First-principles data

DFT (PBE) run on MnRh in Pm-3m finished: ρ = 9.399 g/cm3, average nearest-neighbor distance ⟨dNN⟩ = 2.626 Å, cell length a = 3.032 Å, average of the 8 shortest interatomic distances from the Mn site = 2.626 Å; vs observed: a = 3.044 Å (β, CsCl type)
PET-MAD-S 1.6 (machine-learned potential) run on Al3NP2 in P3m1 finished: cell volume per atom = 16.9 Å³ per atom
DFT (PBEsol) run on ordered Ru2Si0.5Ge0.5 in P-6m2 (remark: doubtful: it includes the strain energy of another functional's geometry) finished: formation energy from the elements = -0.04 eV atom⁻¹
DFT-LDA run on Be2IP in P3m1 (remark: without LO-TO splitting) finished: highest phonon wavenumber at q = 0 (without LO–TO splitting) = 711 1/cm
PBEsol+D3(BJ) run on AgFSSr in P4/nmm, -1.2% [001] uniaxial strain finished: ΔE vs. the undeformed cell = 0.455 meV atom⁻¹, σ (uniaxial, tension positive) = -0.710 GPa
LAK run on MoP in P-6m2 finished: density of states within about 0.2 eV of the Fermi energy = 0.363 states/eV per atom, average Fermi velocity = 6.430 10⁵ m/s
MACE-MPA-0 (machine-learned potential) run on BiKO6Zr2 in Pmm2, under 5 GPa pressure finished: cell volume per atom = 14.5 Å³ per atom
MACE-MPA-0 (machine-learned potential) run on GaAl2B3Sb6 in P3m1 finished: lowest Γ-point phonon frequency excluding acoustic modes (imaginary reported as negative) = 32.34 1/cm
AM05 run on AgFeGeMn in F-43m finished: formation energy from the elements = 0.26 eV atom⁻¹
MACE-MPA-0 (machine-learned potential) run on ordered Hf0.5Zr0.5O2 in I41/a finished: cell volume per atom = 11.5 Å³ per atom
DFT (PBE) run on tin in P63/mmc finished: cell volume per atom = 36.8 Å³ per atom; vs observed: Sn (I41/amd): volume 27.05 Å³/atom (diffraction)
PET-MAD-S 1.6 (machine-learned potential) run on ordered Sn0.1Si0.4Ge0.5 in I-4m2 finished: cell volume per atom = 22.7 Å³ per atom
PBE+D3 run on BaBrClO6 in Cc, +2.4% biaxial strain parallel to (010), zero out-of-plane strain (remark: doubtful) finished: effective mass of electrons = 1.99 m_e
PET-OMat-S (machine-learned potential) run on InGaN2 in P-4m2 finished: C44 = 104.6 GPa
r2SCAN meta-GGA run on Au5Pd3Sn8 in P-3m1, +0.75% (0001) biaxial strain finished: density of states within about 0.4 eV of the Fermi energy = 0.369 states/eV per atom, ΔE vs. the undeformed cell = 1.116 meV atom⁻¹, average in-plane normal stress (+ tensile, − compressive) = 1.050 GPa
DFT (PBE) run on InGaCdO4 in R3m, +2.25% shear strain between [1-100] and [11-20] (remark: doubtful: differences from other cells or methods may come from unequal k-meshes, smearings or other settings) finished: effective mass of electrons = 0.13 m_e
DFT (PBE) run on ordered AlP0.5As0.5 in P-4m2 (remark: doubtful: it includes the strain energy of another functional's geometry) finished: energy relative to the P3m1 phase = -1.79 meV atom⁻¹
BLYP run on CoCu3 in Cmmm, +3% strain along [100], no Poisson relaxation finished: magnetization M = 0.34 μB/atom
SevenNet-0 (machine-learned potential) run on AgNiRu2 in P4mm finished: lowest Γ-point phonon frequency excluding acoustic modes (imaginary reported as negative) = 83.71 1/cm
DFT-LDA run on Pb2ZrTiO6 in Pmm2, +4.5% biaxial strain in the (001) plane, other dimensions held (remark: doubtful: the cells may differ in a second way, such as a distortion that only some of them made, so their differences needn't come from the stated change) finished: hole effective mass mh* harmonically averaged over directions = 0.617 m_e
PET-MAD-S 1.6+D3(BJ) (machine-learned potential) run on zirconium tetrachloride in P2/c, under 2 GPa pressure finished: cell volume per atom = 24.6 Å³ per atom; vs observed: ZrCl4 (P2/c) at ambient pressure: volume 27.82 Å³/atom (diffraction)
DFT (PBEsol) run on C3Ge2 in R3m finished: cell volume per atom = 11.0 Å³ per atom
DFT (PBEsol) run on Si4VW3 in Pmm2 finished: density of states within about 0.2 eV of the Fermi energy = 0.482 states/eV per atom
DFT (PBE) run on HfPb2S6Ti in Amm2 (remark: doubtful: it includes the strain energy of another functional's geometry) finished: formation energy from the elements = -0.94 eV atom⁻¹
DFT (PBE) run on RbTiSSe in Pmm2 finished: cell volume per atom = 32.3 Å³ per atom
HSE06@PBE run on Bi4GeSnTe8, 2D sheet finished: calculated minimum direct energy gap = 1.286 eV
r2SCAN meta-GGA run on 2H-copper aluminum oxide, -3.6% biaxial strain parallel to (0001), zero out-of-plane strain (remark: without LO-TO splitting) finished: highest phonon wavenumber at q = 0 (without LO–TO splitting) = 923 1/cm; vs observed: unstrained CuAlO2 (rhombohedral delafossite, R-3m): highest zone-centre phonon 767.2 cm⁻¹ (Raman spectroscopy)
SevenNet-0 (machine-learned potential) run on aluminum monoxycarbide in P-6m2 finished: lowest Γ-point phonon frequency excluding acoustic modes (imaginary reported as negative) = 280.8 1/cm
rVV10 run on HfPtSe2Te2 in P2/m finished: cell length a = 6.506 Å, b-axis lattice constant = 3.897 Å, unit cell dimension c = 6.869 Å, ρ = 7.952 g/cm3, average nearest-neighbor distance ⟨dNN⟩ = 2.687 Å, β (conventional cell) = 109.4 deg
DFT (PBE) run on Ru2TiW in P4/mmm, -3% (001) biaxial strain finished: density of states within about 0.2 eV of the Fermi energy = 0.682 states/eV per atom, average Fermi velocity = 4.996 10⁵ m/s, average in-plane normal stress (+ tensile, − compressive) = -10.37 GPa
DFT (PBEsol) run on Hg4S2SeTe in P1, ordered P1 structure with 58% unlike-atom pairs finished: ρ = 7.814 g/cm3, average nearest-neighbor distance ⟨dNN⟩ = 2.595 Å, cell length a = 7.490 Å, b-axis lattice constant = 8.628 Å, unit cell dimension c = 8.638 Å
AM05 run on Co3Cu5 in P-6m2, under 12 GPa pressure finished: density of states within about 0.2 eV of the Fermi energy = 1.279 states/eV per atom, spin polarisation near the Fermi level = -76.37 %, maximum local spin moment = 1.559 μ_B